Within vdW-DF-cx, CuSrSe₂ in #63 is found to have a mean density of states in a window of roughly ±0.2 eV centred on EF of 0.147 states/eV per atom.
AuCu in Pm-3m (+1.2% biaxial strain in the (001) plane) was studied in GGA-PBEsol, where its atomic volume equals 14 Å³/atom. As measured, unstrained AuCu (P4/mmm) has a volume of 14.39 Å³/atom (diffraction).
Ti2FeF9 in P-3m1 was studied in r²SCAN (remark: doubtful), where its lowest zone-centre optic mode frequency (negative when imaginary) equals -1181 cm-1.
Ga₂Sr₃O₆ in #139 was studied in r²SCAN, where its theoretical direct band gap equals 2.481 eV.